Compound & Space group & Case & Theory & Result & experiment \\
\hline
D03 Fe$_3$Ge & - & uniaxially strained by -1.2% along [111] & optB88-vdW & density of states within about 0.2 eV of the Fermi level 0.787 states/eV per atom; mean Fermi velocity 2.628 10⁵ m/s; spin polarisation near the Fermi level -22.36 %; largest spin moment on one atom 2.524 μB; energy relative to the unstrained cell 1.694 meV/atom; uniaxial stress, positive in tension -3.927 GPa & unstrained Fe3Ge (Pm-3m): ordered moment = 2.2 μB (for Fe, magnetization and Mossbauer spectroscopy) \\
trigonal SZn & P3m1, no. 156 & ε$_{biax}$ = +2.4% in the (0001) plane, all other strains zero & GGA-PBEsol & theoretical smallest direct gap 1.886 eV & unstrained SZn (zincblende, F-43m): band gap = 3.66 eV (300 K) \\
BaPdPbSi2 & I4mm & - & LDA & volume 22 Å³ per atom & - \\
tetragonal CuRh$_2$W & I4/mmm, no. 139 & - & HSE & lowest optical phonon at the zone centre (negative if imaginary) 133.9 cm⁻¹ & - \\
tetragonal Al$_2$N$_5$Sc$_3$ & I4/mmm, no. 139 & - & GGA-PBEsol & theoretical smallest direct gap 0.184 eV & - \\
tetragonal BrOSb & P4/nmm, no. 129 & - & PBEsol+U & theoretical smallest direct gap 2.016 eV & - \\
BeCuAgSiS$_4$ & #82 & - & r²SCAN & hole mass (harmonic mean over directions) 0.614 m_e; highest zone-centre vibration of the computed cell 566.4 cm⁻¹; energy of mixing from BeCu2SiS4 and BeAg2SiS4 in the I-42m structure 24.46 meV/atom & - \\
cubic LiNZn & F$\bar{4}$3m, no. 216 & - & GW (G₀W₀@PBEsol) & theoretical band gap 1.5 eV & band gap = 1.98 eV (photoacoustic spectroscopy) \\